Computed values

Crystal  Space group  Theory  Mean atomic volume [Å^3/atom]  expt.
Cd2ZnSSe2  I-4m2  Stillinger-Weber (force field)  25.0  -
Nb2WMo2  Fmm2  DFT-PBE  16.7  -
B6N3As2P  Cm  DFT-PBEsol  9.1  -
Si2GeC  P-4m2  GFN1-xTB (tight binding)  16.3  -
rutile GeO2  P42/mnm  SevenNet-0+D3(BJ) (machine-learned potential)  9.6  volume = 9.20 Å³/atom (diffraction)
CuTe  Fm-3m  PET-MAD-S 1.6 (machine-learned potential)  20.5  CuTe (Pmmn): volume = 22.45 Å³/atom (diffraction)
Ga4As3N  P-43m  RPBE  20.8  -
γ-CuBr  F-43m  DFT-PBEsol  21.8  volume = 23.03 Å³/atom (diffraction)